Computed values

Crystal	Symmetry	System	Functional	Remark	Result	measured
LaAgSeTe	R-3m	-	HSE06	-	volume per atom 29.7 A^3/atom	-
Ta2NbRu6Pt3	No. 12	at 4 GPa	HSEsol	-	volume per atom 14.1 A^3/atom	-
HfZrMoNi	P4mm	-	r2SCAN+rVV10	-	average DOS within approximately ±0.4 eV of the Fermi level 0.812 states/eV per atom	-
Ta3Nb4	No. 139	-0.75% biaxial strain in the (110) plane	PBEsol	-	average DOS within approximately ±0.2 eV of the Fermi level 1.463 states/eV per atom; energy relative to the unstrained structure 1.219 meV per atom; mean biaxial stress (tension positive) -1.623 GPa	-
Eu2FeH6	No. 225	-	PBEsol	-	minimum optical phonon frequency ω_min at the Γ point (imaginary modes negative) 109.6 cm⁻¹	-
fluorite-type CoSi2	Fm-3m	+2% biaxial strain in the (111) plane	CHGNet 0.3.0 (machine-learned potential)	-	volume per atom 13.0 A^3/atom	unstrained CoSi2 (Fm-3m): volume 12.87 Å³/atom (diffraction)
TiVGe	No. 129	+3.6% shear strain between [001] and [110]	SG4	-	average DOS within approximately ±0.2 eV of the Fermi level 0.547 states/eV per atom; energy relative to the unstrained structure 5.525 meV per atom; shearing stress 3.328 GPa	-
Fe3CoSn8	No. 89	-	BEEF-vdW	not the ground state	heat of formation 0.05 eV/atom	-
TaPdZn2	No. 123	-	r²SCAN	-	calculated band gap Eg 0.00 eV	-
TiAl5	No. 182	-	PBEsol	-	magnetic moment 0.10 μB per atom	-
NaSbS2	No. 15	on the lattice of NaAsS2	r²SCAN	-	calculated minimum direct band gap 0.887 eV	NaSbS2 (alloy, Fm-3m): smallest direct gap 2.0 eV (film, optical absorption)
Rb2NbF4	No. 139	-	PBEsol	-	volume per atom 18.1 A^3/atom	-
KCuC2	No. 123	-	PBEsol	-	volume per atom 22.0 A^3/atom	KCuC2 (P42/mmc): volume 22.92 Å³/atom (diffraction)
Cd2Zn2SSe3	No. 160	-	MACE-MPA-0 (machine-learned potential)	-	B0 48 GPa	-
wurtzite ZnO	P63mc	-1% uniaxial strain along [11-20]	PET-OMat-S (machine-learned potential)	-	average κL at 300 K 45.30 W/m-K; lattice thermal conductivity perpendicular to the c axis at 300 K 42.40 W/m-K; lattice contribution to the c-axis thermal conductivity at 300 K 51.11 W/m-K; directionally averaged lattice thermal conductivity at 300 K without isotope scattering 49.57 W/m-K	unstrained ZnO (P63mc): thermal conductivity 55 W/(m K) (along c, 295 K, time-domain thermoreflectance); unstrained ZnO (wurtzite, P63mc): thermal conductivity 0.54 W/(cm K) (300 K), thermal conductivity 60 W/(m K) (in the basal plane)
PdNi5	No. 65	-	r2SCAN+rVV10	-	volume per atom 11.2 A^3/atom	-